Calculated properties

According to PET-MAD-S 1.6+D3(BJ) (machine-learned potential), TaNbO5 (Pm) (at 12 GPa) has a volume of 11.9 Å³/atom. According to EAM (force field), FePtPdNi (P2/m) has a lowest optical phonon at the zone centre (negative if imaginary) of 32.48 cm⁻¹. According to MACE-MPA-0 (machine-learned potential), trigonal SrBi2O6 (P-31m) (+3% uniaxial strain along [0001], other dimensions held) has a lowest optical phonon at the zone centre (negative if imaginary) of 76.98 cm⁻¹. According to PET-MAD-S 1.6 (machine-learned potential), half-Heusler MgAuSn (F-43m) (at 4.5 GPa) has a volume of 21.1 Å³/atom. In experiments on MgAuSn (F-43m) at ambient pressure, the volume is 21.95 Å³/atom (diffraction). According to PBEsol, monoclinic ordered Ga0.5In0.5N (Cm) (on the lattice of ScInN2) has a mean distance to the nearest neighbour of 2.083 Å and a mean distance from the Ga site to its 6 nearest neighbours of 2.257 Å. At the PBEsol level, tetragonal Sr2HfSnO6 (P4/mcc) shows a mean electron mass of 0.45 m_e. At the SevenNet-l3i5+D3(BJ) (machine-learned potential) level, B4 zinc oxide shows an elastic Debye temperature of 377.9 K. As measured, it has a Debye temperature of 415 K. According to PBEsol, GaAl3As4 (Amm2) (+3% uniaxial strain along [100]) has an energy relative to the unstrained cell of 6.462 meV/atom and a uniaxial stress, positive in tension of 2.998 GPa. According to PBEsol, wurtzite indium phosphide (P63mc) has a density of 4.770 g/cm³, a mean distance to the nearest neighbour of 2.543 Å, a lattice constant a of 4.149 Å, a lattice constant c of 6.808 Å and a mean distance from the P site to its 4 nearest neighbours of 2.545 Å. In experiments on InP (F-43m), the density is 4.81 g/cm³. In experiments on InP (P63mc), a = 4.142, c = 6.801 Å (nanostructure, X-ray diffraction). At the PBEsol level, monoclinic Ti3TaNb2C6 (P2/m) (+4.5% shear strain between [100] and [001]) shows a density of states within about 0.4 eV of the Fermi level of 0.301 states/eV per atom, an energy relative to the unstrained cell of 15.02 meV/atom and a shear stress of 10.24 GPa. According to PBEsol, OsP2 (Pnnm) (on the lattice of OsAs2) has a calculated band gap of 0.61 eV. As measured, unstrained OsP2 (Pnnm) has an optical gap of 1.2 eV (ceramic, 298 K, diffuse reflectance). At the PBE+rVV10L level, orthorhombic InGa2P3 (C222) (remark: doubtful: it includes the strain energy of another functional's geometry) shows an energy of formation of -0.32 eV/atom. At the PBE level, monoclinic HfZr4C2N3 (Cm) shows a density of states within about 0.2 eV of the Fermi level of 0.252 states/eV per atom. At the LDA level, wurtzite AlAs (P63mc) shows a mean electron mass of 0.29 m_e. When AlAs (F-43m) is measured, the electron mass is 0.35 m_e (density-of-states, approximate). At the r2SCAN+D4 level, rocksalt lithium fluoride (+1.6% uniaxial strain along [001]) shows a hole mass (harmonic mean over directions) of 2.450 m_e, an energy relative to the unstrained cell of 0.620 meV/atom and a uniaxial stress, positive in tension of 2.122 GPa. At the r2SCAN+D3(BJ)-ATM level, hexagonal Ti6AlSiC4 (P-6m2) (+1% biaxial strain in the (0001) plane) shows a volume of 12.4 Å³/atom. According to PBE+D3(BJ), zincblende indium antimonide (F-43m) (-2% uniaxial strain along [001]) (remark: without LO-TO splitting) has a top optical phonon of 175 cm-1. In the lab, unstrained InSb (zincblende, F-43m) shows a highest zone-centre phonon of 179.6 cm⁻¹ (300 K, polarized micro-Raman). At the WC level, SnSi5Ge6 (Cm) shows an energy of formation of 0.04 eV/atom. At the MACE-MPA-0 (machine-learned potential) level, rosiaite-type calcium metaantimonate shows an energy of formation of -2.09 eV/atom. At the PET-OMAD-S (machine-learned potential) level, AgCd2CCl (Pmm2) (Pmm2 order) shows an energy relative to the P4mm order of -0.026 meV/atom. At the PBEsol level, Ti8Si5Ge3 (Pm) (+1% uniaxial strain along [010]) shows a density of states within about 0.4 eV of the Fermi level of 0.698 states/eV per atom, an energy relative to the unstrained cell of 0.669 meV/atom and a uniaxial stress, positive in tension of 1.428 GPa. According to PBEsol, orthorhombic Al5P2As2Sb (Imm2) has a transverse speed of sound in a polycrystal of 3.381 km/s and an elastic Debye temperature of 394.3 K. According to PBEsol, chalcopyrite CuInS2 (I-42d) (+0.75% uniaxial strain along [110]) has a volume of 20.9 Å³/atom. Measurements on unstrained CuInS2 (I-42d) find a volume of 21.22 Å³/atom (diffraction). According to GFN1-xTB (tight binding), rhombohedral ordered Si0.5Ge0.3Sn0.2 (R3m) (-0.75% biaxial strain in the (0001) plane) has a volume of 24.4 Å³/atom.